formula	space group	case	theory	remark	result	expt.
WSSe	Cm	sheet, 2 layers	PBE+D3(BJ)	-	calculated Eg 1.28 eV	WSSe (P3m1): optical gap 1.89 eV (film, 1 layer, 4 K, reflectance contrast and photoluminescence)
hexagonal WMo2C3	P-6m2, #187	-	r2SCAN	-	DOS near EF (about ±0.4 eV) 0.195 states/eV per atom	-
monoclinic Ta3Si5Ge	C2, #5	-	MACE-MPA-0 (machine-learned potential)	-	shear modulus (VRH average) 151.4 GPa; modulus of elasticity (Hill average) 374.4 GPa; maximum zone-centre vibrational frequency of the computational cell 379.5 cm^-1; alloy formation enthalpy from the P6222 parent compounds TaSi2 and TaGe2 14.86 meV/atom	-
γ-alane	-	(001) face, film 8.6 angstroms in thickness	HSE06@PBE	-	calculated minimum direct band gap 3.448 eV	bulk AlH3 (R-3c): optical gap 3.72 eV (powder, UV-vis diffuse reflectance absorption edge)
trigonal copper iodide	P3m1, #156	-	PBE+D3(BJ)	-	V/N 25.8 A^3/atom	CuI (F-43m): volume 29.08 Å³/atom (diffraction)
trigonal Ge2SbAuTe5	P3m1, #156	(11-20) face, film 6.5 angstroms in thickness	PBEsol	-	EA 4.41 eV	-
In4S5Se	C2	Cd substituting for In (site 2 of 2), 1 in 16	r2SCAN+D3(BJ)	-	net spin magnetic moment per cell 0.981 Bohr magnetons; maximum site-projected spin moment 0.136 Bohr magnetons	-
rhombohedral CaMgS2	R-3m, #166	(10-10) face, film 5.6 angstroms in thickness	LDA	-	E_vac − E_VBM 4.53 eV	-
tetragonal CdHgI4	P-4m2, #115	Te_I center (next to 2 Cd), with 25% tellurium	PBE+D3	doubtful	net spin magnetic moment per cell 0.331 Bohr magnetons; maximum site-projected spin moment 0.325 Bohr magnetons	-
ZrSSe	P63mc	neutral Se-on-Zr antisite, 24-atom cell, from the pure elements	PET-OMat-S (machine-learned potential)	doubtful: it includes the strain energy of another functional's geometry	formation enthalpy 4.90 eV	-
TaW	-	slab cut parallel to the (100) plane, thickness of about 8 Å, with substitution of the outermost Ta by Nb	AM05	-	work function 3.80 eV	-
orthorhombic dicobalt silicide	Pnma, #62	(100) face, film 7.2 angstroms in thickness	PBEsol	-	E_surf 2.75 J/m²	-
orthorhombic YVAs4	Pmn21, #31	(100) face, film 5.3 angstroms in thickness	LDA	-	E_surf 1.09 J/m²	-
tetragonal NbNiSi	P42/mmc, #131	(101) face, film 9.9 angstroms in thickness	PBE	-	DOS near EF (about ±0.2 eV) 0.970 states/eV per atom	-
CdBiO2Cl	-	sheet	PBE0@PBE	-	E_vac − E_VBM 8.10 eV	-
trigonal HgGeN2	P3m1, #156	Li_Hg center, with 25% lithium	AM05	-	DOS near EF (about ±0.4 eV) 0.234 states/eV per atom	-
cubic Ru3Sb	Pm-3m, #221	V_Ru (q = 0) center, 32-atom simulation cell	r2SCAN	-	DOS near EF (about ±0.4 eV) 1.495 states/eV per atom	-
Co3NiSi8	Cmmm	-	LDA	-	DOS near EF (about ±0.4 eV) 0.261 states/eV per atom	-
rhombohedral GaAl3As4	R3m, #160	(11-20) face, film 4.0 angstroms in thickness	LDA	-	E_vac − E_VBM 5.71 eV	-
trigonal W4S3Se5	P3m1, #156	As_Se center (site 3 of 5), 1 in every 15 substituted	r2SCAN+D3(BJ)	-	lattice parameter a 3.253 Å; unit cell dimension c 25.46 Å; average nearest-neighbor distance at the 3-coordinate dopant site 2.522 Å; ΔV_atom/V_atom -0.499 %	-
tetragonal CuZn2GaS4	I-42m, #121	Ga_Cu (q = 0) center, 32-site supercell, all Δμ = 0 relative to the elemental phases	AM05	doubtful: it includes the strain energy of another functional's geometry	formation enthalpy 1.82 eV	-
3R-MoSe2	R3m	sheet, 2 layers	PBE+D3(BJ)	-	energy of cleavage 0.56 J/m²	-
rhombohedral In4AlGa3O12	R3, #146	-	MACE-MPA-0 (machine-learned potential)	-	bulk modulus B 176 GPa	-
chalcopyrite zinc germanium arsenide	-	O_i (q = 0) center, 32-site supercell, all Δμ = 0 relative to the elemental phases	PBE	-	formation enthalpy -1.11 eV	-